Computed values

r2SCAN+D3(BJ) gives a sheet of TaSn2Se6 (tantalum tin selenide) [C2/m] (2-layer stack) a nearest-neighbor distance averaged over all atoms of 2.629 angstrom, a thickness excluding van der Waals radii of 9.575 angstrom and a mean interlayer distance of 6.263 angstrom. vdW-DF2 gives neutral v_F in AlBaFSi [P4/nmm] (32 atoms per supercell, pure elements as reference) a formation energy E_f of 6.02 eV. r2SCAN predicts that Mg_Ca in CaCu3Se3 (calcium copper selenide) [R-3] (1/4 substitution) has an electronic DOS in a window of about ±0.4 eV centered on the Fermi energy of 0.611 states/eV per atom. PBEsol predicts that neutral v_F (site 6 of 6) in F6HSnTl [P1] (36-atom supercell) has a net magnetic moment of the simulation cell (spin only) of 1 μB and a largest local magnetic moment (spin contribution) of 0.176 μB. r2SCAN gives the (100) surface plane of PdAu2In intermetallic [I-4m2] (slab thickness = 8.2 Å) a nearest-neighbor distance averaged over all atoms of 2.830 angstrom, a slab thickness between the outermost nuclei of 6.448 angstrom and a minimum distance between any two atoms of 2.783 angstrom. PBEsol predicts that RuNi8 intermetallic [I4/mmm] has an electronic DOS in a window of about ±0.4 eV centered on the Fermi energy of 1.469 states/eV per atom, a spin polarization near EF of -29.68 %, a Voigt–Reuss–Hill shear modulus of 109.1 GPa, a polycrystalline Young's modulus (Hill) of 283.5 GPa, a single-crystal elastic constant C11 of 410.6 GPa and a single-crystal elastic constant C12 of 105.4 GPa. TASK gives a neutral Li interstitial in La2ScFeO6 [P-1] (30-atom cell) (remark: not the ground state) a calculated HOMO-LUMO energy gap ΔEHL of 0.000 eV. r2SCAN predicts that Hf4ZrCo5 [P4/mmm] (remark: doubtful) has an average volume per atom of 16.0 Å³ per atom. PBEsol predicts that In_Ge in GeMoSiTi [Pmm2] (1/8 substitution) has an electronic DOS in a window of about ±0.4 eV centered on the Fermi energy of 0.642 states/eV per atom. SOGGA11 predicts that As2BeSi [Pmn21] has a Debye temperature ΘD from the average sound velocity of 427.7 K. r2SCAN predicts that the (110) surface plane of La3Pt2Si4 (lanthanum platinum silicide) [C2/m] (slab thickness = 7.8 Å) has a nearest-neighbor distance averaged over all atoms of 2.566 angstrom, a slab thickness between the outermost nuclei of 6.199 angstrom and a minimum distance between any two atoms of 2.340 angstrom. EAM (force field) predicts that the (110) surface of Ti4Ta4W3 [C2/m] (8.9 Å film) has a surface energy per unit area of 2.05 J/m². r2SCAN+D4 predicts that neutral Ga_As in chalcopyrite Ga0.5Al0.5As (40 atoms per supercell, pure elements as reference) (remark: doubtful: it includes the strain energy of another functional's geometry) has a formation energy E_f of 3.02 eV. PBEsol gives Cs2OsO4 (cesium osmium oxide) [I-42m] a single-crystal elastic constant C44 of 1.82 GPa, a highest Γ-point phonon frequency of the simulation cell of 876.5 cm⁻¹, a νH of 0.410, a polycrystalline P-wave velocity of 2.058 km s⁻¹, an aggregate shear-wave velocity VS of 0.804 km s⁻¹ and a Debye temperature ΘD from the average sound velocity of 89.53 K. As measured, undoped MgMoO4 (C2/m) has a band gap of 4.97 eV (single crystal, optical absorption edge). B3LYP gives P_Mg (site 1 of 2) in β-MgMoO4 (P doping level: 25%) a calculated widest gap in the density of states around EF of 2.164 eV, a calculated HOMO-LUMO energy gap ΔEHL of 2.164 eV and a net magnetic moment of the simulation cell (spin only) of 1 μB. r2SCAN predicts that the (11-20) surface plane of Ag2AuIn intermetallic [P3m1] (slab thickness = 7.5 Å) has a vacuum work function of 4.26 eV. PBEsol predicts that V2W5 intermetallic [C2/m] has an E_f of -0.09 eV/atom. HSE06 gives neutral P_Ta in As2Nb5P4Ta [P1] (48 atoms per supercell, pure elements as reference) (remark: doubtful: it includes the strain energy of another functional's geometry) a formation energy E_f of 4.75 eV. PBEsol predicts that Al_Ge in HfRu2Ge (hafnium ruthenium germanide) [Fm-3m] (1/8 substitution) has an electronic DOS in a window of about ±0.4 eV centered on the Fermi energy of 0.298 states/eV per atom. PBEsol predicts that anti-B-sesquioxide-type Mg3N2(100) (slab thickness = 15.3 Å) has a conduction band minimum below the vacuum level of 3.52 eV. r2SCAN+rVV10 predicts that Si_O (site 1 of 3) in Sr2SnO4 (strontium tin oxide) [P42/ncm] (1/16 substitution) (remark: doubtful: the moment doesn't fit the electron count, so bands are partly filled on this k-mesh) has a net magnetic moment of the simulation cell (spin only) of 1.375 μB and a largest local magnetic moment (spin contribution) of 0.114 μB. HSE06 predicts that a neutral S-on-Ge antisite in Li2MgGeS4 [I-4] (32-atom cell, from the pure elements) has a formation energy E_f of 4.54 eV. HSE06 predicts that Y2Au2Hg3 intermetallic [C2/m] has an average volume per atom of 22.8 Å³ per atom. HSE06 predicts that a neutral O vacancy (site 2 of 4) in Ti3GeO8 [P-4m2] (48-atom cell) (remark: doubtful) has a net magnetic moment of the simulation cell (spin only) of 0.000 μB. r2SCAN gives As_Si in Fe5Si (iron silicide) [P4/mmm] (1/4 substitution) (remark: doubtful: it includes the strain energy of another functional's geometry) a substitution energy of 1.14 eV. PBEsol gives Sc4FeGa3 intermetallic [P4/mmm] an average volume per atom of 17.2 Å³ per atom. PET-OMat-S (machine-learned potential) predicts that As3Cu4La4P [Imm2] has an aggregate shear-wave velocity VS of 2.891 km s⁻¹ and a Debye temperature ΘD from the average sound velocity of 344.3 K. r2SCAN predicts that PSZr(100) [P4/nmm] (slab thickness = 7.1 Å) has an ionization potential of 4.79 eV. r2SCAN+SOC gives MgGa2 intermetallic [Fd-3m] an electronic DOS in a window of about ±0.4 eV centered on the Fermi energy of 0.413 states/eV per atom. r2SCAN predicts that ordered Mg0.5Zn0.5La(110) [Fm-3m] (slab thickness = 5.4 Å) has a nearest-neighbor distance averaged over all atoms of 3.100 angstrom, a slab thickness between the outermost nuclei of 2.883 angstrom and a minimum distance between any two atoms of 3.011 angstrom. PBEsol gives the (11-20) surface of Co3CuAl2 [P3m1] (3.9 Å film) an electronic DOS in a window of about ±0.2 eV centered on the Fermi energy of 1.134 states/eV per atom, a spin polarization near EF of -42.53 % and a largest local magnetic moment (spin contribution) of 1.631 μB. PBEsol gives neutral In_P (next to 4 Al) in InAl5P6 (indium aluminum phosphide) [C222] (24-atom supercell) (remark: doubtful) a net magnetic moment of the simulation cell (spin only) of 0.359 μB and a largest local magnetic moment (spin contribution) of 0.067 μB.